| Formula | Symmetry | System | Functional | Remark | Result | measured |
|---|---|---|---|---|---|---|
| SrCaSb | I4/mmm | at 4 GPa | vdW-DF-C09 | - | lowest optical phonon frequency at Γ (imaginary shown as negative) 64.39 cm⁻¹ | - |
| zinc silicon nitride | I-42d, no. 122 | - | PET-OMat-S (machine-learned potential) | - | bulk elastic modulus 189 GPa | - |
| Cu3 Si2 | R-3m, no. 166 | +2.25% [0001]/[1-100] shear strain | PBEsol | - | density of electronic states g(E) within roughly 0.2 eV on either side of the Fermi level 0.269 states/eV per atom; total energy per atom referenced to zero strain 1.248 meV/atom; shearing stress (τ) 1.438 GPa | - |
| Pt3Au2Cu | P-3m1 | - | SevenNet-l3i5 (machine-learned potential) | - | cell volume per atom 15.9 Å^3/atom | - |
| As1 Ba1 Bi1 Ca1 Zn1 | Cmc2_1, no. 36 | - | WC | doubtful: it includes the strain energy of another functional's geometry | mixing energy relative to BaCaZnBi2 and BaCaZnAs2 in the Cmc21 structure 20.39 meV/atom | - |
| As1 Ba1 Mn2 P1 | I4mm, no. 107 | - | SevenNet-0 (machine-learned potential) | - | C44 31.10 GPa; ν_VRH 0.277; longitudinal sound velocity vl (polycrystalline) 4.060 km/s; transverse sound velocity vt of the polycrystalline aggregate 2.253 km/s; Debye temperature from elastic wave velocities 277.1 K | - |
| 1T-VTe2 | P-3m1 | -4.5% biaxial strain in the (0001) plane, other dimensions held | rVV10 | - | density of electronic states g(E) within roughly 0.2 eV on either side of the Fermi level 0.692 states/eV per atom; Fermi-surface average of vF 3.042 10⁵ m/s; degree of spin polarisation around EF 5.86 %; maximum site-projected spin moment 0.839 Bohr magnetons; total energy per atom referenced to zero strain 29.75 meV/atom; half-trace of the in-plane stress tensor (compression negative) -4.420 GPa | - |
| Ruddlesden-Popper strontium orthotitanate | - | +3% [100]/[001] shear strain | HSE06 | - | theoretical bandgap 3.51 eV | unstrained Sr2TiO4 (I4/mmm): band gap 3.52 eV (powder, 295 K, diffuse reflectance) |